First-principles data

PBE+D3(BJ) gives BiNbC2 (P63mc) a unit-cell parameter a of 3.455 Å, a unit cell dimension c of 14.20 Å, a density of 7.377 g cm⁻³, an average nearest-neighbor distance of 2.117 Å, a minimum first-shell coordination distance d_min of C of 2.053 Å and a d_max from C to its first coordination shell of 2.301 Å.

DFT-PBEsol gives ordered PbGe0.5Si0.5O4 (Pmmm, no. 47) a unit-cell parameter a of 3.086 Å, a lattice constant b of 6.607 Å, a unit cell dimension c of 6.798 Å, a density of 7.705 g cm⁻³ and an average nearest-neighbor distance of 1.938 Å.

DFT-r2SCAN predicts that Na2LaYO4 (C2/m, no. 12) (-3% [100] uniaxial strain) has a unit-cell parameter a of 10.85 Å, a lattice constant b of 3.522 Å, a unit cell dimension c of 6.191 Å, a density of 4.806 g cm⁻³, an average nearest-neighbor distance of 2.350 Å and a minimum first-shell coordination distance d_min of La of 2.409 Å.

PBE+D3(BJ) gives Ga2SeS (P63mc) a unit-cell parameter a of 3.680 Å, a unit cell dimension c of 15.68 Å, a density of 4.524 g cm⁻³, an average nearest-neighbor distance of 2.408 Å, a minimum first-shell coordination distance d_min of Ga of 2.370 Å and a d_max from Ga to its first coordination shell of 2.449 Å.

DFT-PBEsol gives KScZr2O6 (Amm2) (at 16 GPa) a unit-cell parameter a of 8.026 Å, a lattice constant b of 5.541 Å, a unit cell dimension c of 5.676 Å, a density of 4.769 g cm⁻³, an average nearest-neighbor distance of 2.048 Å and a minimum first-shell coordination distance d_min of K of 2.755 Å.

In experiments on BiSeBr (Pnma), a = 8.214, b = 4.108, c = 10.477 Å (powder XRD, on the paper's own axes). In experiments on unstrained BiSeBr (Pnma), the density is 6.94 g/cm³ (298 K, X-ray). PBE+D3(BJ) gives BiSeBr (Pnma, no. 62) (+1.6% [100] uniaxial strain) a unit-cell parameter a of 8.351 Å, a lattice constant b of 4.109 Å, a unit cell dimension c of 10.24 Å, a density of 6.956 g cm⁻³, an average nearest-neighbor distance of 2.858 Å and a minimum first-shell coordination distance d_min of Br of 3.064 Å.

DFT-r2SCAN gives InGa2SbBi2 (P3m1, no. 156) (biaxially strained by -0.75% in the (0001) plane) a unit-cell parameter a of 4.510 Å, a unit cell dimension c of 11.16 Å, a density of 6.706 g cm⁻³, an average nearest-neighbor distance of 2.728 Å, a minimum first-shell coordination distance d_min of Bi of 2.747 Å and a d_max from Bi to its first coordination shell of 2.918 Å.

DFT-PBEsol gives Ga3AsSb2 (P3m1, no. 156) (+3.6% [1-100] uniaxial strain) a unit-cell parameter a of 4.327 Å, a unit cell dimension c of 10.27 Å, a density of 5.388 g cm⁻³, an average nearest-neighbor distance of 2.556 Å, a minimum first-shell coordination distance d_min of Sb of 2.624 Å and a d_max from Sb to its first coordination shell of 2.654 Å.

DFT-r2SCAN gives In4GaAsSb4 (Cm) a unit-cell parameter a of 14.95 Å, a lattice constant b of 4.513 Å, a unit cell dimension c of 11.04 Å, a density of 5.580 g cm⁻³, an average nearest-neighbor distance of 2.696 Å and a β (conventional cell) of 119.3 deg.

When SrSi6N8 (Imm2) is measured, a = 7.855, b = 9.26, c = 4.801 Å (single crystal, single-crystal X-ray diffraction, on the paper's own axes). DFT-r2SCAN predicts that SrSi6N8 (Imm2, no. 44) (-4.5% [001] uniaxial strain) has a unit-cell parameter a of 7.954 Å, a lattice constant b of 9.361 Å, a unit cell dimension c of 4.596 Å, a density of 3.574 g cm⁻³, an average nearest-neighbor distance of 1.763 Å and a minimum first-shell coordination distance d_min of Si of 1.674 Å.

PBE+D3(BJ) predicts that Sn2SSe3 (P-3m1) (+3% biaxial strain in the (0001) plane) has a unit-cell parameter a of 3.912 Å, a unit cell dimension c of 22.94 Å, a density of 5.531 g cm⁻³, an average nearest-neighbor distance of 2.719 Å, a minimum first-shell coordination distance d_min of S of 2.661 Å and a d_max from S to its first coordination shell of 2.661 Å.

DFT-PBE gives ScHf2Nb (Pmm2, no. 25) (biaxially strained by -0.75% in the (001) plane) a unit-cell parameter a of 3.094 Å, a lattice constant b of 4.951 Å, a unit cell dimension c of 5.585 Å, a density of 9.602 g cm⁻³, an average nearest-neighbor distance of 3.028 Å and a minimum first-shell coordination distance d_min of Hf of 2.992 Å.

DFT-PBE gives CoNiSi2 (P21, no. 4) (+2% [001] uniaxial strain) a unit-cell parameter a of 4.430 Å, a lattice constant b of 4.438 Å, a unit cell dimension c of 4.557 Å, a density of 6.443 g cm⁻³, an average nearest-neighbor distance of 2.342 Å and a minimum first-shell coordination distance d_min of Ni of 2.359 Å.

DFT-PBE gives Tb3Fe2GeSi (Pbcm, no. 57) a unit-cell parameter a of 5.581 Å, a lattice constant b of 7.809 Å and a unit cell dimension c of 12.67 Å.

DFT-PBE predicts that ordered Sn0.5Ge0.5O2 (Cmmm, no. 65) (+1% [100] uniaxial strain) has a unit-cell parameter a of 6.592 Å, a lattice constant b of 6.654 Å, a unit cell dimension c of 3.073 Å, a density of 6.291 g cm⁻³, an average nearest-neighbor distance of 1.960 Å and a minimum first-shell coordination distance d_min of Ge of 1.929 Å.

DFT-r2SCAN predicts that ordered GeHf0.5Ti0.5O3 (I4mm, no. 107) has a unit-cell parameter a of 5.415 Å, a unit cell dimension c of 9.022 Å, a density of 5.871 g cm⁻³ and an average nearest-neighbor distance of 1.948 Å.

In experiments on Cd2Sb2O7 (Fd-3m), a = 10.18 Å (cubic, romeite type). DFT-PBE gives Cd2Sb2O7 (Fd-3m, no. 227) a unit-cell parameter a of 10.45 Å, a density of 6.754 g cm⁻³ and an average nearest-neighbor distance of 2.074 Å.

DFT-PBE gives LiZr2NiIn (Cmmm, no. 65) a unit-cell parameter a of 10.13 Å, a lattice constant b of 10.43 Å, a unit cell dimension c of 3.504 Å, a density of 6.512 g cm⁻³, an average nearest-neighbor distance of 2.639 Å and a minimum first-shell coordination distance d_min of Zr of 2.553 Å.

PBE+D3(BJ) predicts that HfPtTe4 (P2/m, no. 10) has a unit-cell parameter a of 6.046 Å, a lattice constant b of 3.988 Å, a unit cell dimension c of 6.672 Å, a density of 9.127 g cm⁻³, an average nearest-neighbor distance of 2.769 Å and a β (conventional cell) of 91.04 deg.

PBE+D3(BJ) gives TiSn2Se6 (R-3) (-1% biaxial strain in the (0001) plane) a unit-cell parameter a of 6.510 Å, a unit cell dimension c of 17.46 Å, a density of 5.902 g cm⁻³, an average nearest-neighbor distance of 2.611 Å, a minimum first-shell coordination distance d_min of Sn of 2.717 Å and a d_max from Sn to its first coordination shell of 2.718 Å.

When Pd2Si (P-62m) at ambient pressure is measured, the density is 9.59 g/cm³. DFT-PBE predicts that Pd2Si (P63/mmc, no. 194) (under an applied pressure of 10 GPa) has a unit-cell parameter a of 4.150 Å, a unit cell dimension c of 5.507 Å, a density of 9.743 g cm⁻³, an average nearest-neighbor distance of 2.515 Å and a Pd-site bond distance averaged over the first neighbor shell of 2.718 Å.

rev-vdW-DF2 gives ordered Sn0.5Ge0.5Se (Pmc21, no. 26) (biaxially strained by +0.75% in the (001) plane) a unit-cell parameter a of 4.061 Å, a lattice constant b of 4.481 Å, a unit cell dimension c of 11.26 Å, a density of 5.662 g cm⁻³, an average nearest-neighbor distance of 2.640 Å and a minimum first-shell coordination distance d_min of Se of 2.554 Å.

PBE+D3(BJ) predicts that HfSeTe (P2/m, no. 10) has a unit-cell parameter a of 6.436 Å, a lattice constant b of 3.790 Å, a unit cell dimension c of 6.554 Å, a density of 8.005 g cm⁻³, an average nearest-neighbor distance of 2.735 Å and a β (conventional cell) of 92.11 deg.

DFT-PBE gives ScNbO4 (P-4m2, no. 115) (under an applied pressure of 4 GPa) a unit-cell parameter a of 3.497 Å, a unit cell dimension c of 5.198 Å, a density of 5.273 g cm⁻³, an average nearest-neighbor distance of 2.011 Å, a minimum first-shell coordination distance d_min of Nb of 1.973 Å and a d_max from Nb to its first coordination shell of 1.973 Å.

DFT-PBE predicts that Sn2GeSeTe2 (P21/m, no. 11) has a unit-cell parameter a of 7.548 Å, a lattice constant b of 4.358 Å, a unit cell dimension c of 10.76 Å, a density of 6.046 g cm⁻³, an average nearest-neighbor distance of 2.933 Å and a β (conventional cell) of 90.45 deg.

DFT-PBEsol gives Ga2AlP3 (P3m1, no. 156) a unit-cell parameter a of 3.854 Å, a unit cell dimension c of 9.436 Å, a density of 3.548 g cm⁻³ and an average nearest-neighbor distance of 2.357 Å.

DFT-PBEsol gives ZrTi2N3 (Fmmm, no. 69) a unit-cell parameter a of 4.354 Å, a lattice constant b of 4.357 Å, a unit cell dimension c of 13.01 Å, a density of 6.162 g cm⁻³ and an average nearest-neighbor distance of 2.086 Å.

DFT-PBEsol predicts that ordered Sn0.2Si0.8 (R3m, no. 160) (biaxially strained by +1.2% in the (0001) plane) has a unit-cell parameter a of 4.040 Å, a unit cell dimension c of 48.88 Å, a density of 3.332 g cm⁻³, an average nearest-neighbor distance of 2.401 Å, a minimum first-shell coordination distance d_min of Sn of 2.526 Å and a d_max from Sn to its first coordination shell of 2.595 Å.

DFT-r2SCAN gives ordered Ge0.3125Si0.6875 (Pm, no. 6) (biaxially strained by -1% in the (001) plane) a unit-cell parameter a of 6.672 Å, a lattice constant b of 3.858 Å, a unit cell dimension c of 12.95 Å, a density of 3.399 g cm⁻³, an average nearest-neighbor distance of 2.360 Å and a minimum first-shell coordination distance d_min of Ge of 2.360 Å.

Experiment gives unstrained AlN (wurtzite, P63mc) a = 3.111 Å and a density of 3.26 g/cm³ (300 K). DFT-PBE gives AlN (-2.25% [11-20] uniaxial strain) a unit-cell parameter a of 3.126 Å, a unit cell dimension c of 5.037 Å, a density of 3.240 g cm⁻³, an average nearest-neighbor distance of 1.889 Å, a minimum first-shell coordination distance d_min of Al of 1.889 Å and a d_max from Al to its first coordination shell of 1.911 Å.

DFT-PBEsol predicts that RuNbO4 (Cmmm, no. 65) (-1.2% [010] uniaxial strain) has a unit-cell parameter a of 6.484 Å, a lattice constant b of 6.517 Å, a unit cell dimension c of 3.111 Å, a density of 6.517 g cm⁻³, an average nearest-neighbor distance of 1.991 Å and a minimum first-shell coordination distance d_min of Ru of 1.988 Å.

DFT-PBEsol predicts that MnFe3Ni3Co (Pmm2, no. 25) (under an applied pressure of 6 GPa) has a unit-cell parameter a of 3.972 Å, a lattice constant b of 7.959 Å, a unit cell dimension c of 5.377 Å, a density of 8.938 g cm⁻³, an average nearest-neighbor distance of 2.375 Å and a minimum first-shell coordination distance d_min of Co of 2.382 Å.